r2SCAN run on LiAg2Cu2 in Cmcm finished: formation energy from the elements = 0.0 eV per atom
rMS-RPBEl run on In3AlN3As in P3m1 finished: formation energy from the elements = 0.0 eV per atom
SevenNet-0 (machine-learned potential) run on HgZn2CdSSe3 in Cm finished: formation energy from the elements = -0.6 eV per atom
AM05 run on Sn2V2CGe3 in Pmm2 (remark: doubtful: it includes the strain energy of another functional's geometry) finished: formation energy from the elements = 0.5 eV per atom
AM05 run on Hf2Ta3VC6 in P3m1 (remark: doubtful: it includes the strain energy of another functional's geometry) finished: formation energy from the elements = -0.7 eV per atom
LDA run on Ga2S2Te in Cc (remark: doubtful: it includes the strain energy of another functional's geometry) finished: formation energy from the elements = -0.5 eV per atom
r2SCAN run on Zn6Se2TeS3 in P1 finished: formation energy from the elements = -0.8 eV per atom
PBEsol run on ZrTa3Ga2 in Fmm2 finished: formation energy from the elements = -0.3 eV per atom
RPA@r2SCAN run on TaNb2TiN4 in P3m1 finished: formation energy from the elements = -1.3 eV per atom
HSE06 run on AlYZn4 in P6/mmm finished: formation energy from the elements = -0.3 eV per atom
optB86b-vdW run on Ti2MoSn in P4/mmm finished: formation energy from the elements = -0.3 eV per atom
r2SCAN+D3(BJ)-ATM run on ScSb2Se4Br in C2/m (remark: doubtful: it includes the strain energy of another functional's geometry) finished: formation energy from the elements = -0.9 eV per atom
HSE06 run on Hf2CAs in P63/mmc finished: formation energy from the elements = -1.1 eV per atom
LDA+SOC run on Cu3SbS4 in P-43m (remark: doubtful: it includes the strain energy of another functional's geometry) finished: formation energy from the elements = -0.3 eV per atom; vs measured: Cu3SbS4 (I-42m): formation enthalpy -248 kJ/mol (powder, 298 K, EMF)
r2SCAN+rVV10 run on NbAg5 in P4/mmm (remark: doubtful: it includes the strain energy of another functional's geometry) finished: formation energy from the elements = 0.1 eV per atom
r2SCAN run on In5GaP6 in P-4m2 finished: formation energy from the elements = -0.4 eV per atom
PBEsol run on Tl2BiAsTe4 in P2/m finished: formation energy from the elements = -0.2 eV per atom
r2SCAN run on MgYAlSi2 in P3m1 finished: formation energy from the elements = -0.4 eV per atom
TM run on NaCl-type SrO finished: formation energy from the elements = -2.8 eV per atom; vs measured: formation enthalpy -592 kJ/mol, or -3.068 eV/atom (298 K, Kubaschewski thermochemical tables)
PBEsol run on GaAlB2As4 in Cm finished: formation energy from the elements = -0.1 eV per atom
r2SCAN run on GaAlInBP4 in Pm finished: formation energy from the elements = -0.3 eV per atom
r2SCAN run on Hg5MgS4Te2 in P3m1 finished: formation energy from the elements = -0.4 eV per atom
rSCAN run on RbKCa2Sb2 in P4mm finished: formation energy from the elements = -1.0 eV per atom
HSE06 run on NaSbSe2 in R3m (remark: doubtful: it includes the strain energy of another functional's geometry) finished: formation energy from the elements = -0.6 eV per atom
PBEsol run on Hg4S3Se in P3m1 finished: formation energy from the elements = -0.2 eV per atom
HSE06 run on In2GaAs2Sb in Cm (remark: doubtful: it includes the strain energy of another functional's geometry) finished: formation energy from the elements = -0.3 eV per atom
r2SCAN run on Ti3ZnB4 in Pmmm finished: formation energy from the elements = -0.9 eV per atom
r2SCAN+SOC run on TaNbMoSi6 in P2 finished: formation energy from the elements = -0.5 eV per atom
RPA@r2SCAN run on AlPO4 in P2/c finished: formation energy from the elements = -2.6 eV per atom; vs measured: AlPO4 (P3221): formation enthalpy -1734 kJ/mol, or -2.995 eV/atom (298.15 K, HF solution calorimetry of Juza et al.)
HSE06 run on MoWN in Pmmn finished: formation energy from the elements = -0.2 eV per atom
OFR2 run on RuRh4Ti5 in P4/mmm finished: formation energy from the elements = -0.7 eV per atom
BEEF-vdW run on Ga3AlPBi3 in Pmm2 finished: formation energy from the elements = -0.1 eV per atom